Computed values

rock-salt CrN (space group Fm-3m) by PBE (remark: not the ground state) => volumetric mass density 6.150 g/cm³, avg. NN distance r_NN 2.073 Å, a 4.146 Å, average Cr-site bond length (6 nearest neighbors) 2.073 Å [experiment: density 6.14 g/cm³ (cubic, theoretical), a = 4.15 Å (cubic rock salt, 300 K)]
Pb6SSe5 (space group #8) by PBE => volumetric mass density 6.424 g/cm³, avg. NN distance r_NN 2.977 Å, a 15.30 Å, unit-cell parameter b 5.182 Å, unit-cell edge length c 10.89 Å, lattice parameter β (conventional cell) 91.11 deg